Calculated properties

Compound	Space group	Case	Theory	Result	observed
W2Mo	Cmme	+3.6% biaxial strain in the (001) plane	PET-MAD-S 1.6 (machine-learned potential)	strain energy per atom 47.02 meV per atom; mean biaxial stress (tension positive) 12.58 GPa	-
MnFeNi2	Pmmm	+1% biaxial strain in the (100) plane	PBE	longest Mn bond length in the first coordination shell 2.654 Å; lattice strain perpendicular to the (100) planes -0.701 %	-
ordered Si0.5Ge0.125Sn0.375	Cm	-	PET-OMat-S (machine-learned potential)	Voigt–Reuss–Hill shear modulus 34.64 GPa; Hill Young's modulus EH 86.34 GPa	-
ordered In0.5Ga0.5N	Pmn2_1	-1% biaxial strain in the (001) plane	PBE0@PBE	theoretical band gap 2.0 eV	In0.5Ga0.5N (alloy, wurtzite, P63mc): band gap 1.75 eV (film, 295 K, optical absorption)